Calculated properties

## tetragonal KCu2SiSe4 in No. 121
r2SCAN+rVV10 results
remark: the magnetic order is undecided
net magnetic moment: 0.1 μB/atom

## trigonal In2O3 in No. 147
r2SCAN+rVV10 results
volume: 14 Å³/atom
experiment: In2O3 (R-3c): volume 12.61 Å³/atom (diffraction)

## Pt6GeSi in I-42m, (301) surface
r2SCAN meta-GGA results
surface energy: 1.5 J/m2

## tetragonal Ti4ON in No. 109, neutral V_N defect, N-rich conditions
r2SCAN meta-GGA results
formation energy: 4.0 eV

## orthorhombic Na2GeSeS2 in No. 36
r2SCAN meta-GGA results
calculated band gap: 2.6 eV

## ε-FeSi (201) surface in No. 198
r2SCAN meta-GGA results
surface energy: 2.1 J/m2

## Gd4Cr4SiO20 in C2/m
r2SCAN meta-GGA results
volume: 14 Å³/atom

## zircon-type ScAsO4 in I41/amd
G₀W₀@r2SCAN (with r2SCAN's spin-orbit coupling added) results
calculated least direct gap by G0W0 with spin-orbit coupling: 6.88 eV
calculated excess of the least direct gap over the band gap by G0W0 with spin-orbit coupling: 0.00 eV

## tetragonal BeZnSn2As4 (121) surface in No. 82
r2SCAN meta-GGA results
surface energy: 0.8 J/m2

## tetragonal Ta14AuS2 in No. 139
r2SCAN meta-GGA results
bulk modulus: 166 GPa

## rhombohedral K4LaBi3S8 in No. 166
r2SCAN+rVV10 results
net magnetic moment: 0.0 μB/atom

## monoclinic Ag4MgCd8In3Se15I (112) surface in No. 6
r2SCAN meta-GGA results
surface energy: 0.4 J/m2

## SnO2 in Pbca
r2SCAN meta-GGA results
volume: 13 Å³/atom
experiment: SnO2 (P42/mnm): volume 11.92 Å³/atom (diffraction)

## rhombohedral CuScHf3Ge4Se12 in No. 160
r2SCAN+D4 results
net magnetic moment: 0.0 μB/atom

## TlVO3 in Pbcm
r2SCAN+U+rVV10 results
density: 6.25 g/cm³
experiment: density 6.09 g/cm³ (290 K)

## monoclinic GdAg18Rh5F36 in No. 12
r2SCAN meta-GGA results
remark: the magnetic order is undecided
largest atomic moment: 6.83 μB
magnetisation: 0.10 T
lead of parallel spins over the best other order: 0.0 meV per magnetic atom

## orthorhombic YAlHf2O7 in No. 63
r2SCAN meta-GGA results
bulk modulus: 224 GPa

## hexagonal SrBe3O4 in No. 190
a search for surface states (r2SCAN) results
calculated part of the gap that surface states fill: 1.06 eV
calculated reach of filled surface states into the gap: 0.19 eV
calculated reach of empty surface states into the gap: 0.87 eV

## orthorhombic Zr3RuOs2B3 (311) surface in No. 51
r2SCAN meta-GGA results
surface energy: 2.7 J/m2

## rhombohedral TlIn(BO3)2 in No. 148
DD-r2SCANH with spin-orbit coupling results
calculated band gap: 4.4 eV

## orthorhombic LiPaO3 in No. 20
r2SCAN+rVV10 results
density: 8.33 g/cm³
energy above competing phases: 95 meV/atom
cohesive energy: 6.76 eV/atom

## monoclinic La3AgSb2Te2 in No. 9
r2SCAN+rVV10 results
volume: 30 Å³/atom

## corundum-type V2O3 in R-3c
r2SCAN meta-GGA results
bulk modulus: 199 GPa
experiment: bulk modulus 165.79 GPa (α-Al2O3 type (trigonal), single crystal, 273 K, isothermal, Hill average, ultrasonic pulse)

## tetragonal CuGaAlO4 in No. 91
r2SCAN+U results
bulk modulus: 209 GPa